First-principles data

Q: What does rSCAN give for the orthorhombic TiO2(001) surface (Pnma, No. 62) (thickness t = 9.0 Å)?
A: The ionization energy is 6.98 eV.
Experiment gives TiO2 (P42/mnm) an ionisation energy of 7.36 eV (single crystal, (001) face, photoelectron spectroscopy).

Task: estimate the PBE+D3(BJ) result for the point defect Te_Se (6-fold site) in laitakarite (Bi4Se3) (+0.8% biaxial strain in the (0001) plane, 1/12 doping).
Answer: lattice constant a 4.310 Å, lattice constant c 39.42 Å, mean distance from the doped site to its 6 nearest neighbours 3.171 Å and change in volume per atom 0.840 %

Task: estimate the GGA-PBEsol result for trigonal ordered Ge1.5Si1.5N4 (P3, No. 143).
Answer: lattice constant a 8.019 Å and lattice constant c 5.822 Å

Task: estimate the r²SCAN result for the neutral point defect V_Al (next to 2 As and 2 P) in monoclinic GaAl2PAs2 (Cm, No. 8) (36-atom supercell, referenced to the pure elements).
Answer: defect formation energy 4.90 eV

Q: What does HSE06@PBE give for an ultrathin sheet of beta-GaS (number of layers: 2)?
A: The electron affinity is 3.59 eV.

Q: What does MS2 give for tetragonal NaAlGe (P4/nmm, No. 129)?
A: The density of states within about 0.2 eV of the Fermi level is 0.128 states/eV per atom.

Q: What does GGA-PBEsol give for the point defect Ag_Ru in tetragonal TiRu2Al (P4/mmm, No. 123) (with 6.25% silver) (remark: doubtful)?
A: The density of states within about 0.4 eV of the Fermi level is 0.402 states/eV per atom.

Task: estimate the RPBE result for Hf3AlN (Cmcm) (remark: doubtful: it includes the strain energy of another functional's geometry).
Answer: energy of formation -0.93 eV/atom

Q: What does PET-OMat-S (machine-learned potential) give for Zn substituting for Ga (site 3 of 5) in Ga5AlAs6 (P3m1) (1 in 20)?
A: The substitution energy is 0.38 eV.

Q: What does GGA-PBEsol give for the (010) surface of ZnCd2Hg3S3Te3 (Cm) (13.0 Å film)?
A: The electron affinity is 4.76 eV.

Task: estimate the rev-vdW-DF2 result for monoclinic TiCrCl6 (C2, No. 5).
Answer: energy of formation -1.51 eV/atom

Task: estimate the GGA-PBE result for the point defect Sb_Ge in monoclinic ordered Ge0.25Si0.75 (C2, No. 5) (with 12.5% antimony).
Answer: density of states within about 0.4 eV of the Fermi level 0.192 states/eV per atom

Task: estimate the GGA-PBE result for the (001) surface of IrPd2NiGe2 (P-4m2) (6.4 Å film).
Answer: mean distance to the nearest neighbour 2.570 Å, distance between the film's outermost nuclei 4.313 Å and shortest distance between two atoms 2.517 Å

Q: What does PET-MAD-S 1.6 (machine-learned potential) give for the neutral point defect V_Sn (next to 4 Sn) in trigonal ordered Si0.5Sn0.5 (P3m1, No. 156) (24-atom cell, Si-rich growth conditions)?
A: The defect formation energy is 1.01 eV.

Q: What does PET-OMat-S (machine-learned potential) give for the point defect Cl_C in rhombohedral ordered Hf0.5Zr0.5C (R-3m, No. 166) (substituted fraction x = 1/14)?
A: The substitution energy is -0.13 eV.

Task: estimate the r2SCAN+SOC result for zinc-blende Sn0.5Ge0.5.
Answer: theoretical band gap 0.00 eV